Experimentally, CoP2 (P21/c) has a band gap of 0.34 eV (powder, temperature dependence of resistivity).
Q: What does HISS give for cobalt diphosphide (space group P2$_{1}$/c, No. 14) (structure from r2SCAN relaxation)?
A: The calculated smallest direct gap is 0.79 eV.

Q: What does rVV10 give for barium manganese arsenide (space group I4/mmm, No. 139)?
A: The calculated smallest direct gap is 0.19 eV.

Q: What does G₀W₀@r²SCAN give for InBa$_{3}$S$_{4}$Cl (space group I4/mcm, No. 140) (structure relaxed with r2SCAN+rVV10)?
A: The calculated smallest direct gap is 4.68 eV.

Task: estimate the r²SCANh result for zinc disulfide (space group Pa-3, No. 205) (structure from r2SCAN relaxation).
Answer: calculated smallest direct gap 2.70 eV

Task: estimate the r²SCANh result for K2PdSe10 (space group Pbam).
Answer: calculated smallest direct gap 1.71 eV

Task: estimate the PBE result for tetragonal AuCsCl$_{3}$ perovskite (space group I4/mmm, No. 139).
Answer: calculated smallest direct gap 0.93 eV

Q: What does PBE0 give for thorium(IV) nitride (space group R-3m, No. 166)?
A: The calculated smallest direct gap is 3.55 eV.

Task: estimate the r²SCANh result for crednerite MnCuO$_{2}$ (geometry optimized at the r²SCAN+U level).
Answer: calculated smallest direct gap 1.92 eV

When NiNb2O6 (Pbcn) is measured, the band gap is 2.2 eV (columbite-type orthorhombic).
Task: estimate the r²SCAN+rVV10 result for NiNb2O6 (space group Pbcn).
Answer: calculated smallest direct gap 2.41 eV

Measurements on HgGa2S4 (I-4) find a smallest direct gap of 2.84 eV (thiogallate, 300 K, optical).
Task: estimate the CAM-B3LYP result for defect chalcopyrite mercury thiogallate (structure from r2SCAN relaxation).
Answer: calculated smallest direct gap 5.27 eV

Experimentally, BaZrO3 (Pm-3m) has a smallest direct gap of 4.89 eV (cubic perovskite, UV-visible transmittance).
Task: estimate the DD-RSH-CAM with spin-orbit coupling result for cubic BZO (structure from r2SCAN relaxation).
Answer: calculated smallest direct gap 6.09 eV

Task: estimate the B3LYP result for Gd$_{2}$Ba$_{3}$P$_{4}$S$_{16}$ (space group Pbcn, No. 60).
Answer: calculated smallest direct gap 3.84 eV

Q: What does r²SCAN0 give for Ba(IO$_{3}$)$_{2}$·H$_{2}$O (space group C2/c, No. 15)?
A: The calculated smallest direct gap is 6.48 eV.

In the lab, AlP (F-43m) shows a smallest direct gap of 3.62 eV (zincblende, 298 K).
Task: estimate the HSEsol result for zinc-blende aluminium phosphide.
Answer: calculated smallest direct gap 4.19 eV

Experiment gives SbO2 (Pna21) a band gap of 3.26 eV (powder, UV-vis absorption at room temperature).
Q: What does r²SCANh give for SbO2 (space group Pna21)?
A: The calculated smallest direct gap is 3.41 eV.

Q: What does vdW-DF3-opt2 give for Pr2Te4O11 (space group C2/c) (remark: 4f levels left out)?
A: The calculated smallest direct gap is 3.34 eV.

Q: What does G₀W₀@r²SCAN give for NaGe$_{3}$P$_{3}$ (space group Pmc2$_{1}$, No. 26) (structure from r2SCAN relaxation)?
A: The calculated smallest direct gap is 2.28 eV.

In the lab, BaCrO4 (Pnma) shows a band gap of 2.63 eV (powder, UV-visible diffuse reflectance).
Task: estimate the LC-ωPBE result for barite-type barium chromate (structure from r2SCAN relaxation).
Answer: calculated smallest direct gap 9.92 eV

In experiments on NaCl (Fm-3m), the band gap is 9.0 eV.
Q: What does r²SCAN+rVV10 give for rock-salt NaCl (space group Fm-3m)?
A: The calculated smallest direct gap is 5.98 eV.

Q: What does rev-vdW-DF2 give for calcite-type gallium borate?
A: The calculated smallest direct gap is 4.01 eV.

As measured, Mg2GeSe4 (Pnma) has a band gap of 2.02 eV (orthorhombic, single crystal).
Task: estimate the DD-r²SCANH with spin-orbit coupling result for Mg2GeSe4 (space group Pnma) (on the r2SCAN structure).
Answer: calculated smallest direct gap 2.87 eV

Task: estimate the PBE0 result for Hg$_{3}$Cs$_{2}$I$_{8}$ (space group Cm, No. 8) (structure relaxed with r2SCAN+rVV10) (remark: it relaxed far from the starting structure).
Answer: calculated smallest direct gap 3.28 eV

In the lab, Sn3CdCs2Se8 (P212121) shows a band gap of 2.16 eV (orthorhombic).
Task: estimate the HSE06+D3 result for Sn$_{3}$CdCs$_{2}$Se$_{8}$ (space group P2$_{1}$2$_{1}$2$_{1}$, No. 19).
Answer: calculated smallest direct gap 1.97 eV

In experiments on K2CeP2O8 (P21/c), the band gap is 2.46 eV (optical absorption).
Q: What does r²SCAN0 give for K$_{2}$CeP$_{2}$O$_{8}$ (space group I4$_{1}$/amd, No. 141)?
A: The calculated smallest direct gap is 4.40 eV.